Experimentally, AlN (P63mc) has a volume of 10.43 Å³/atom (diffraction). PET-OMAD-S (machine-learned potential) predicts that AlN (Fm-3m) has a volume of 8.3 A^3/atom.
DFT-PBEsol predicts that SiC2 (P-3m1) (-0.5% biaxial strain in the (0001) plane) has a volume of 9.0 A^3/atom.